Computed values

We ran DFT-HSE06 on BaSr2TeSeS [No. 1] ((1+1) SL) and found that its calculated bandgap is 2.72 eV.
When Lu2NbVCo8 [No. 115] ((1+1) SL) is calculated with PBEsol+SOC, the calculated bandgap is 0.00 eV.
When Ru6Al5Ge [No. 65] is calculated with AM05, the calculated bandgap is 0.00 eV.
We ran DFT (LDA) on Li4AgAuSb2 [No. 115] ((1+1) SL) and found that its calculated bandgap is 0.00 eV.
We ran DFT-HSE06 on BaHOBr [No. 186] and found that its calculated bandgap is 5.83 eV.
We ran DFT-HSE06 on SrCaNb2O6 [P4/mmm] (2 + 2 superlattice) and found that its calculated bandgap is 0.00 eV.
When L12 Pd3Sn [No. 221] is calculated with vdW-DF3-opt2, the calculated bandgap is 0.00 eV.
We ran DD-r²SCANH on SrMgPF [P4/nmm] and found that its calculated bandgap is 3.05 eV.
When ZrWSe4 [No. 8] is calculated with HSE06+D3(BJ), the calculated bandgap is 0.00 eV.
When a sheet of Ga2TeSe (two layers, parallel, Se over a hollow) is calculated with DFT-r2SCAN, the calculated bandgap is 1.36 eV.
We ran WC on CuCNSe [No. 186] and found that its calculated bandgap is 1.74 eV.
When MoFePt2 [No. 123] is calculated with HISS, the calculated bandgap is 0.00 eV.
As measured, GaSb (F-43m) has a band gap of 0.7 eV (cubic, 300 K). We ran DFT-HSE06 on gallium antimonide and found that its calculated bandgap is 0.78 eV.
We ran DFT-HSE06 on Cu4InSb [No. 216] and found that its calculated bandgap is 0.00 eV.
We ran DFT-HSE06 on ordered InSe0.5S0.5 [No. 129] ((2+2) SL) and found that its calculated bandgap is 0.00 eV.
We ran DFT-r2SCAN on Na2SrSeS [P3m1] (1 + 1 superlattice) and found that its calculated bandgap is 3.24 eV.
Experimentally, YBiO3 (defective fluorite-type cubic, Fm-3m) has a smallest direct gap of 3.6 eV (film, spectroscopic ellipsometry and optical transmission). When YBiO3 [No. 164] ((2+2) SL) is calculated with DD-r²SCANH, the calculated bandgap is 3.63 eV.
When ordered NbCoSi0.5Ge0.5 [No. 26] ((4+4) SL) is calculated with DFT-r2SCAN, the calculated bandgap is 0.00 eV.
When a 2D slab of CaMgSbI (bilayer, 180° twist, I on top of I) is calculated with DFT (LDA), the calculated bandgap is 1.45 eV.
We ran DFT-HSE06 on Pd3CuAgSb [No. 47] ((1+1) SL) and found that its calculated bandgap is 0.00 eV.
We ran DFT-PBEsol on MgZnSn2Sb4 [I-4] (1 + 1 superlattice) and found that its calculated bandgap is 0.00 eV.
In the lab, W (Im-3m) shows a band gap of 0 eV (a metal, no gap). We ran DFT-HSE06 on tungsten and found that its calculated bandgap is 0.00 eV.
When MoTeSeF [P2/m] (1 + 1 superlattice) is calculated with PBEsol+DMFT, the calculated bandgap is 0.00 eV.
When CrWB8 [No. 31] ((2+2) SL) is calculated with DFT-HSE06, the calculated bandgap is 0.00 eV.